Q: What does PBE+D3 give for chalcopyrite ZnSiP2 [I-42d]?
A: The ΔE_f is -0.32 eV per atom.
In experiments on ZnSiP2 (I-42d), the formation enthalpy is -123.9 kJ/mol.

Task: estimate the rVV10 result for rock salt ytterbium arsenide.
Answer: volume per atom 24.8 Å³ per atom
When YbAs (Fm-3m) is measured, the volume is 23.12 Å³/atom (diffraction).